orthorhombic ClOV (space group Pmmn, No. 59); vdW-DF3-opt2; ΔHf -2.00 eV atom⁻¹ [expt.: formation enthalpy -607 kJ/mol (298 K)]
CSnTi2 MAX phase (space group P6_3/mmc, No. 194); r2SCAN+D3; ΔHf -0.83 eV atom⁻¹
L21 Co2FeSi; r2SCAN+rVV10; ΔHf -0.43 eV atom⁻¹ [expt.: formation enthalpy -154 kJ/mol (powder, 298 K, high-temperature direct synthesis calorimetry)]
B2 LuPd; r2SCAN+D3; ΔHf -0.94 eV atom⁻¹
Ca10Ge16B6O51 (space group Pba2); optB86b-vdW; ΔHf -2.39 eV atom⁻¹
α-BeCl2 (space group Ibam, No. 72); MACE-MPA-0 (a learned potential that was trained on PBE), at its own relaxed structure and not DFT's; ΔHf -1.44 eV atom⁻¹ [expt.: formation enthalpy -117.1 kcal/mol (α', direct combustion of elements)]
AsCNb2 MAX phase (space group P6_3/mmc, No. 194); DFT-r2SCAN; ΔHf -0.75 eV atom⁻¹
rock-salt NiO; BEEF-vdW; ΔHf -0.68 eV atom⁻¹ [expt.: formation enthalpy -244 kJ/mol (298 K)]
orthorhombic Cu2RbS4V (space group Ama2, No. 40); r2SCANh; ΔHf -1.01 eV atom⁻¹
cubic Ba2NiO6W (space group Fm-3m, No. 225); revPBE; ΔHf -2.14 eV atom⁻¹
cubic CoSe2; r2SCAN+D3; ΔHf -0.36 eV atom⁻¹ [expt.: formation enthalpy -105.5 kJ/mol (298.15 K, selected mean of calorimetric and electrochemical cell values)]
CdI2-type I2Mg; BEEF-vdW; ΔHf -1.07 eV atom⁻¹ [expt.: formation enthalpy -359.8 kJ/mol, or -1.243 eV/atom (298 K)]
tetragonal CsAuBr3 perovskite (space group I4/mmm); r2SCAN+D3; ΔHf -1.03 eV atom⁻¹
spinel CuRh2S4; rev-vdW-DF2; ΔHf -0.51 eV atom⁻¹
D024 HfPd3; DFT-PBEsol; ΔHf -0.90 eV atom⁻¹ [expt.: formation enthalpy -354 kJ/mol (powder, direct synthesis calorimetry)]
long-period superstructure epsilon-Cu3Sn; r2SCAN+rVV10, corrected for spin-orbit coupling; ΔHf 0.01 eV atom⁻¹ [expt.: Cu3Sn (ε): formation enthalpy -31 kJ/mol, or -0.081 eV/atom (298 K)]